- monoclinic F2 O4 Pb1 S1 [P2₁/c, No. 14]: r2SCAN+rVV10 bulk modulus B 43 GPa
- monoclinic Cu1 Na1 Nb2 S4 [P2₁/m, No. 11]: r2SCAN meta-GGA calculated VBM–CBM gap 0.2 eV
- orthorhombic Ag2 Cs1 I3 [Pnma, No. 62]: r2SCAN meta-GGA crystallographic density Dx 4.91 g/cm³, energy above the lowest-energy combination of other phases -11 meV atom⁻¹, cohesion energy 2.52 eV per atom
- Ag3TaTe4 [P-43m]: r2SCAN meta-GGA ΔHf -0.3 eV per atom
- CaSb2Te4 [R-3m], temperature: 300, doping: 20: scattering in proportion to the density of states in r2SCAN with spin-orbit coupling S (n-type, 10²⁰ cm⁻³, 300 K, τ ∝ 1/DOS) 7 μV/K, Seebeck coefficient α at 300 K for 10²⁰ cm⁻³ hole doping with relaxation time τ ∝ 1/DOS 18 μV/K
- tetragonal B3 Br1 H12 Na4(100) surface [I4̄2m, No. 121]: band alignment in G0W0 (on r2SCAN's bands) G₀W₀ ionization energy (IE) of the lowest-energy facet 9.06 eV, G0W0 electron affinity of the most stable surface -0.25 eV
- monoclinic Ca1 Ga1 O5 Sc1 Sr1 [Cm, No. 8]: HSEsol ΔHf -3.0 eV per atom
- monoclinic Bi3 Lu1 O6 [Cm, No. 8], element: O, temperature: 1200, vacancies: 2: PET-MAD, by classical dynamics base-10 logarithm of the oxygen tracer diffusivity D* (or its upper bound) at 1200 K and 2% vacancies on the O sublattice, by MD using a universal MLIP -5.10 cm²/s, log σ_ion (or upper bound) for O from uMLIP MD at T = 1200 K and 2% O-site vacancy concentration 0.29 S/cm, Arrhenius activation energy of oxygen diffusivity with 2% of oxygen sites unoccupied from MD simulations using a foundation potential 0.40 eV
- tetragonal Si15 Tc6 W2 Zn1 [I4mm, No. 107]: r2SCAN meta-GGA shear elastic modulus 136 GPa, Young's modulus of elasticity 340 GPa
- Rh2AlGe [P4/mmm]: r2SCAN meta-GGA average volume per atom 14 Å³/atom
- rhombohedral Rb1 Sc1 Se1 Te1 [R3m, No. 160]: r2SCAN+rVV10 bulk modulus B 40 GPa
- orthorhombic Co1 Ga2 [Fddd, No. 70]: r2SCAN meta-GGA maximum magnetic moment on an individual atom 1.10 Bohr magnetons, net magnetization 0.29 T, magnitude of the spin polarization at the Fermi level 87 %, lowest energy among non-FM spin configurations, referenced to FM 42 meV per magnetic atom
- chalcopyrite LGSe: an optimally tuned hybrid with spin-orbit coupling calculated VBM–CBM gap 3.8 eV [measured: band gap = 3.4 eV (powder, optical band gap)]
- triclinic copper metavanadate [P1̄, No. 2]: r2SCAN+U+rVV10 maximum magnetic moment on an individual atom 0.71 Bohr magnetons, net magnetization 0.00 T, lowest energy among non-FM spin configurations, referenced to FM -4 meV per magnetic atom [measured: CuV2O6 (triclinic, P-1): ordered moment = 0.72 μB (for Cu, 0 K, powder neutron diffraction with NMR extrapolation)]
- trigonal C1 Ga1 N1 Si1 [P3m1, No. 156]: r2SCAN meta-GGA energy above the lowest-energy combination of other phases 96 meV atom⁻¹
- rhombohedral B2 O6 Sn1 Zn1 [R3̄, No. 148]: r2SCAN meta-GGA magnetization M 0.0 μB per atom